DFT results

compound; space group; lab value; theory; bandgap computed using r2SCAN with SOC [eV]
mercury thiogallate (HgGa₂S₄); I-4; band gap 2.79 eV; r²SCAN with spin-orbit coupling; 2.17